When CrRh (space group Pmma) (at 6 GPa) is calculated with DFT (r2SCAN), the longest distance from Cr to its first shell of neighbours is 2.706 Å and the change in volume is -2.025 %.

We ran rVV10 on Nb3S5Te (space group Cm) and found that its energy of formation is -1.03 eV/atom.

When Cs2MgTiTe4 (space group I-42m) is calculated with DFT (PBEsol), the volume is 36.8 Å³/atom.

We ran DFT (PBEsol) on aluminum nitride (space group F-43m) (-3% biaxial strain in the (001) plane) and found that its volume is 10.2 Å³/atom. Experiment gives unstrained AlN (P63mc) a volume of 10.43 Å³/atom (diffraction).

When EuAgSn3 (space group I4mm) is calculated with PET-OMat-S (machine-learned potential), the elastic constant C11 is 44.70 GPa, the elastic constant C12 is 55.89 GPa, the elastic constant C13 is 37.13 GPa, the elastic constant C33 is 65.14 GPa and the elastic constant C44 is -0.38 GPa.

We ran DFT-LDA on NbPdGe (space group P6_3mc) (on the lattice of HfPdGe) and found that its density of states within about 0.2 eV of the Fermi level is 1.047 states/eV per atom.

When LiInTe2 (space group P-3m1) (-1.5% uniaxial strain along [11-20]) is calculated with PET-OMat-S (machine-learned potential), the lowest optical phonon at the zone centre (negative if imaginary) is 74.04 cm⁻¹.

We ran rVV10 on Zr2S2SeTe (space group P3m1) and found that its lowest optical phonon at the zone centre (negative if imaginary) is 25.21 cm⁻¹.